Simulation summary

hybrid DFT (HSE06) gives Ga4BiAs3 in P-43m a theoretical direct band gap of 0.317 eV.
evGW0@r²SCAN predicts that BeMg3Te4 in I-42m has a theoretical direct band gap of 3.753 eV.
hybrid DFT (HSE06) gives chalcopyrite CuInTe2 a theoretical direct band gap of 1.032 eV. Experiment gives CuInTe2 (I-42d) a band gap of 0.96 eV (approximate).
DD-RSH-CAM gives Na7TaO6 in R3 a theoretical direct band gap of 6.435 eV.
hybrid DFT (HSE06) gives ZrSiO4 in F-43m (keeping the TiSiO4 lattice) a theoretical direct band gap of 6.548 eV.
hybrid DFT (HSE06) predicts that SiO2 in P21 (external pressure of 8 GPa) has a theoretical direct band gap of 7.838 eV. As measured, SiO2 (P42/mnm) at ambient pressure has an optical gap of 8.75 eV (single crystal, 290 K, optical absorption threshold).
MN15 predicts that Na2BaP2 in I4/mmm has a theoretical direct band gap of 2.184 eV.
hybrid DFT (HSE06) gives CsSrGaCl6 in P312 a theoretical direct band gap of 5.207 eV.
DFT (PBEsol) gives GaTaO4 in C2/m a theoretical direct band gap of 4.417 eV.
hybrid DFT (HSE06) predicts that ordered Hf0.5Zr0.5O2 in P-421m (keeping the HfTiO4 lattice) has a theoretical direct band gap of 5.709 eV.
DFT (PBEsol) predicts that MgInAlSe4 in I-4 (biaxial ε_∥ = +1.5%, (110) plane) has a theoretical direct band gap of 1.741 eV.
RS-DDH gives ordered YSc0.5In0.5N2 in Cmmm (-3% uniaxial deformation along [010], cell otherwise fixed) a theoretical direct band gap of 1.512 eV.
DFT (PBEsol) gives MgBiO3 in R-3 (biaxial ε_∥ = +1%, (10-10) plane) a theoretical direct band gap of 0.931 eV.
hybrid DFT (HSE06) gives Sn2PbSiO8 in C2/m (on the lattice of Sn2GeSiO8) a theoretical direct band gap of 3.192 eV.
hybrid DFT (HSE06) predicts that SiC in P-6m2 (+1% [11-20] uniaxial strain) has a theoretical direct band gap of 2.761 eV. When unstrained SiC (cubic, F-43m) is measured, the smallest direct gap is 6.0 eV (300 K).
hybrid DFT (HSE06) gives ordered Ga0.4Al0.6As0.6Sb0.4 in Imm2 (biaxial ε_∥ = +3%, (001) plane) a theoretical direct band gap of 1.191 eV, an energy difference ΔE with respect to the unstrained lattice of 14.24 meV/atom and a half-trace of the in-plane stress tensor (compression negative) of 2.901 GPa.
SOGGA11-X gives KNa2Au3SbP in R3m a theoretical direct band gap of 2.421 eV.
DFT-LDA predicts that InGa4PAs4 in R3m (at 2 GPa) (remark: doubtful: the gap is so narrow that the bands may be crossed or inverted) has a theoretical direct band gap of 0.135 eV.
hybrid DFT (HSE06) predicts that Sc2O2Se in P-3m1 has a theoretical direct band gap of 2.921 eV.
r²SCAN0 gives HfGeO4 in Pmmm a theoretical direct band gap of 4.205 eV.
mTASK gives BeMg3SeTeS2 in Cm (-1.6% uniaxial strain along [010]) a theoretical direct band gap of 5.034 eV.
DFT (PBEsol) predicts that NaAg3TiSe4 in P-43m has a theoretical direct band gap of 1.665 eV.
r²SCAN+rVV10 gives In4BP5 in I-4m2 a theoretical direct band gap of 0.440 eV.
DD-r²SCANH predicts that CaMgS2 in R-3m has a theoretical direct band gap of 5.440 eV.
M11 gives HgPbSe2 in P-4m2 (biaxial ε_∥ = +1%, (110) plane) a theoretical direct band gap of 5.123 eV.
TPSSh predicts that ordered In0.5Al0.5P0.5As0.5 in R3m (external pressure of 3 GPa) has a theoretical direct band gap of 2.201 eV.
hybrid DFT (HSE06) predicts that Rb3TaSeTe3 in R3m has a theoretical direct band gap of 2.182 eV.
hybrid DFT (HSE06) gives Cu2CrS4 in I-42m (at 4 GPa) a theoretical direct band gap of 1.373 eV.
M08-HX gives ordered GaTe0.75Se0.25 in P3m1 (external pressure of 3 GPa) a theoretical direct band gap of 3.509 eV.
HISS predicts that ordered Mg0.5Cd0.5SiP2 in I-4 (biaxial ε_∥ = -1.2%, (001) plane) has a theoretical direct band gap of 2.514 eV, an energy difference ΔE with respect to the unstrained lattice of 2.095 meV/atom and a half-trace of the in-plane stress tensor (compression negative) of -1.365 GPa.
optB86b-vdW predicts that ordered Cs0.5K0.25Rb0.25AuSe in Imm2 (+2% [100] uniaxial strain) has a theoretical direct band gap of 1.924 eV.
hybrid DFT (HSE06) gives ordered W0.25Mo0.75SeTe in P3m1 a theoretical direct band gap of 0.760 eV.